Calculations on a (110)-oriented surface of zinc-blende SiGe (5.9 Å film, hydrogen-capped) with WC yield an IP of 4.7 eV.
Calculations on a (010)-oriented surface of Mg1 O3 Sn2 in P2_1/m (6.0 Å film) with DFT (PBEsol) yield an IP of 4.6 eV.
Calculations on a (110)-oriented surface of sinoite (Si2N2O) (9.4 Å film) with DFT-LDA yield an IP of 7.2 eV.
With rev-vdW-DF2, we obtain for a sheet of GeBiSbTe4 in P21/m (2 layers) an IP of 4.9 eV.
Calculations on a (11-20)-oriented surface of ferroelectric LiTaO3 (10.3 Å film) with WC yield an IP of 6.7 eV.
With PBE+D3(BJ), we obtain for a 2D form of Ag1 P2 S6 Sc1 in P-31c (2 layers) an IP of 6.1 eV.
With DFT (PBEsol), we obtain for a (110) film of CdZnTe2 (about 9 Å thick, with Se for the outermost Te) an IP of 5.5 eV.
With PBEsol+D3(BJ), we obtain for a (010)-oriented surface of O2 Si1 in Cc (4.3 Å film) an IP of 8.1 eV. In the lab, O2 Si1 (amorphous) shows an ionisation energy of 9.4 eV.
With DFT (PBE), we obtain for the (11-20) surface of Hg5SSe2Te2 in R3m (8.8 Å film) an IP of 5.1 eV.
Calculations on the (001) surface of HAlO2 in Pa-3 (4.8 Å film) with DFT (PBEsol) yield an IP of 6.8 eV.
Calculations on a (100)-oriented surface of trirutile-type MgBi2O6 (9.7 Å film) with r2SCAN meta-GGA yield an IP of 8.2 eV.
Calculations on the (100) surface of Sr2HfSnO6 in I4/m (11.4 Å film) with DFT (PBEsol) yield an IP of 6.1 eV.
Calculations on a (110)-oriented surface of B3 AlAs (12.2 Å film) with r2SCAN meta-GGA yield an IP of 5.6 eV. In experiments on AlAs (F-43m), the ionisation energy is 6 eV.
With DFT (PBE), we obtain for a (11-20)-oriented surface of F6 Pd1 Pt1 in R-3 (13.2 Å film) an IP of 7.9 eV.
With PBE0@PBE, we obtain for a (110)-oriented surface of Mg2 O1 S1 in P4/mmm (4.9 Å film) an IP of 7.3 eV.
With DFT (PBE), we obtain for the (111) surface of Cs2SnI6 in Fm-3m (7.0 Å film) an IP of 5.8 eV. Experimentally, Cs2SnI6 (Fm-3m) has an ionisation energy of 5.94 eV (powder, 300 K, UPS).
With revPBE+D3(BJ), we obtain for a (010)-oriented surface of Al1 Ga1 In1 P3 in Cm (8.0 Å film) an IP of 5.5 eV.
With DFT-LDA, we obtain for a (010)-oriented surface of O6 Pb2 Ti1 Zr1 in Amm2 (12.0 Å film) an IP of 5.8 eV.
With PBE+D3(BJ), we obtain for a 2D form of S4 Sn1 Zr1 in P2/m (3 layers) an IP of 6.6 eV.
Calculations on a 2D form of Ga2 S1 Te1 in R3m (2 layers) with PBEsol+D3 (remark: doubtful) yield an IP of 5.5 eV.
With r2SCAN meta-GGA, we obtain for a (001)-oriented surface of rock-salt RbF (5.7 Å film) an IP of 6.0 eV.
With DFT (PBEsol), we obtain for a neutral tellurium-on-sulfur antisite defect in a sheet of Ga6 S2 Se1 Te3 (36-atom cell) (remark: doubtful) an IP of 5.3 eV.
Calculations on a sheet of MoSTe in R3m (2 layers) with r2SCAN meta-GGA (remark: doubtful) yield an IP of 3.4 eV.
Calculations on a (001)-oriented surface of thenardite (Na2SO4) (6.2 Å film) with WC yield an IP of 6.9 eV.